First-principles data

compound & space group & case & functional & remark & calculated E_g [eV] & measured \\
\hline
rocksalt aluminum nitride & - & [111] axis strained uniaxially by +0.8% & PBE0 & - & 6.61 & unstrained AlN (P63mc): band gap 6.28 eV \\
BiTlSe3 & R3m & on the lattice of BiInSe3 & r2SCANh & - & 0.70 & - \\
Nb2ReZn & P4/mmm & - & MS0 & - & 0.00 & - \\
Zn4SSe3 & P3m1 & -0.5% biaxial strain in the (0001) plane & HSE & - & 2.45 & - \\
trigonal ordered CaZn2S2.5Se0.5 & P3m1, no. 156 & - & LDA & - & 1.26 & - \\
orthorhombic CaCuIn2 & Cmcm, no. 63 & - & HISS & - & 0.00 & - \\
orthorhombic SrMgLa2 & Pmm2, no. 25 & - & HSEsol & - & 0.00 & - \\
Ga3B2P5 & Imm2 & - & revPBE0 & - & 2.20 & - \\
triclinic MgSb4O8 & P-1, no. 2 & lattice fixed to that of MgBi4O8 & HSE & - & 2.54 & - \\
cubic AgLa & Pm-3m, no. 221 & lattice fixed to that of MgLa & WC & - & 0.00 & unstrained AgLa (Pm-3m): band gap 0 eV (a metal, no gap) \\
monoclinic CaGe4O9 & C2, no. 5 & +1% biaxial strain parallel to (010), zero out-of-plane strain & HSE & - & 5.03 & - \\
tetragonal BaMnRhP2 & I-4m2, no. 119 & - & HSE & - & 0.00 & - \\
CoPdNi4 & P3m1 & - & HISS & doubtful: the cell isn't fully relaxed & 0.00 & - \\
delafossite YCuO2 & R-3m & - & LDA & - & 2.68 & YCuO2 (phase not stated): optical gap 3.5 eV \\
tetragonal Sr2Zn2OSe2F2 & I4/mmm, no. 139 & - & sX-LDA & - & 3.24 & - \\
Zn4S2SeTe & Pm & +1.6% uniaxial strain along [100] & LDA & - & 0.78 & - \\
CsYS2 & R-3m & - & HSE & - & 3.11 & - \\
Mg3BN3 & P4/mmm & -3% biaxial strain in the (001) plane & rVV10 & - & 0.53 & - \\
monoclinic K2CdBr4 & C2/m, no. 12 & - & GGA-PBEsol & - & 2.72 & - \\
rhombohedral Ba2CaTa2O8 & R-3m, no. 166 & - & HSE & - & 5.76 & - \\
rhombohedral ordered Mg0.4Cd0.6S0.6Te0.4 & R3m, no. 160 & [11-20] axis strained uniaxially by -0.8% & r²SCAN & - & 0.59 & - \\
rhombohedral Ca2AuO2Br & R-3m, no. 166 & -4.5% biaxial strain parallel to (0001), zero out-of-plane strain & r²SCAN & - & 3.27 & - \\
TiWNiAl & F-43m & - & HSE & - & 0.00 & - \\
tetragonal Ti3V3C5N & P4/mmm, no. 123 & - & r²SCAN & - & 0.00 & - \\
tetragonal ordered Mg0.4Zn0.6O & I4/mmm, no. 139 & +3% isotropic strain within the (001) plane & GGA-PBEsol & - & 1.36 & Mg0.4Zn0.6O (alloy, wurtzite, P63mc): optical gap 4.35 eV (film, 298 K, approximate, excitonic absorption edge, barrier layers, optical transmittance) \\
monoclinic Sr2Ag2Se3 & C2/m, no. 12 & - & HISS+SOC & - & 2.13 & - \\
monoclinic Y2Cu3Ga & Cm, no. 8 & - & optPBE-vdW & - & 0.00 & - \\
rhombohedral In2Te & R-3m, no. 166 & at 8 GPa & HSE & - & 0.00 & - \\
trigonal Eu2O2Se & P-3m1, no. 164 & ε = -3% along [11-20], all other strain components zero & HSE & doubtful & 0.89 & - \\
Sr2Co2OSe2F2 & I4/mmm & at 12 GPa & PBEsol+DMFT & - & 0.00 & - \\
tetragonal barium peroxide & I41/amd, no. 141 & - & GGA-PBEsol & doubtful: a missing or small moment may come from starting with too little spin, or none & 0.00 & - \\
trigonal CsLiZnO2 & P3m1, no. 156 & - & HSE & - & 3.46 & - \\